First-principles data

rev-vdW-DF2 gives corundum vanadium(III) oxide (remark: not checked against measurements; open d shells are described poorly without a U) a formation enthalpy of -2.44 eV/atom. When it is measured, the formation enthalpy is -1238 kJ/mol (298 K).

rev-vdW-DF2 predicts that Ti₇Cl₁₆ (space group Pnnm) (remark: not checked against measurements; open d shells are described poorly without a U) has a formation enthalpy of -1.74 eV/atom.

RPBE on r2SCAN geometries gives nickel monoaluminide (NiAl) (space group Pm-3m) a formation enthalpy of -0.64 eV/atom. When it is measured, the formation enthalpy is -28.3 kcal/mol (CsCl type, 298 K).

rev-vdW-DF2 predicts that Ru2Al3 (space group I4/mmm) has a formation enthalpy of -0.67 eV/atom.

RPBE//rev-vdW-DF2 predicts that W17O47 (space group P2/m) (remark: not checked against measurements; open d shells are described poorly without a U) has a formation enthalpy of -1.99 eV/atom.

r2SCAN+rVV10//rev-vdW-DF2 gives Hf₂P (space group Pnnm) (remark: not checked against measurements) a formation enthalpy (from solid Hf and black phosphorus) of -1.12 eV/atom.

r2SCAN+rVV10//rev-vdW-DF2 gives tantalum(V) nitride (Ta₃N₅) (space group Cmcm) (remark: not checked against measurements) a formation enthalpy of -1.31 eV/atom. In the lab, it shows a formation enthalpy of -849.8 kJ/mol (powder, high-temperature oxide melt drop solution calorimetry).

r2SCAN+rVV10//rev-vdW-DF2 predicts that 3R-zirconium dichloride (remark: not checked against measurements) has a formation enthalpy of -2.04 eV/atom. When ZrCl2 (phase not stated) is measured, the formation enthalpy is -502 kJ/mol (298.15 K).

r2SCAN+rVV10//rev-vdW-DF2 predicts that hexavanadium tridecaoxide (V₆O₁₃) (space group C2/m) (remark: not checked against measurements; open d shells are described poorly without a U) has a formation enthalpy of -2.63 eV/atom. When it is measured, the formation enthalpy is -1062 kcal/mol, or -2.424 eV/atom (298 K).

optB88-vdW//rev-vdW-DF2 predicts that RuB (space group P-6m2) (remark: not checked against measurements) has a formation enthalpy of -0.29 eV/atom.

optB88-vdW//rev-vdW-DF2 gives tetragonal tungsten disilicide a formation enthalpy of -0.18 eV/atom. Measurements on it find a formation enthalpy of -22.4 kcal/mol (298 K).

optB88-vdW//rev-vdW-DF2 gives palladinite (palladium(II) oxide) (remark: not checked against measurements; counts from a falsely ferromagnetic state of an element) a formation enthalpy of -0.62 eV/atom. Measurements on it find a formation enthalpy of -27.6 kcal/mol, or -0.598 eV/atom (298 K).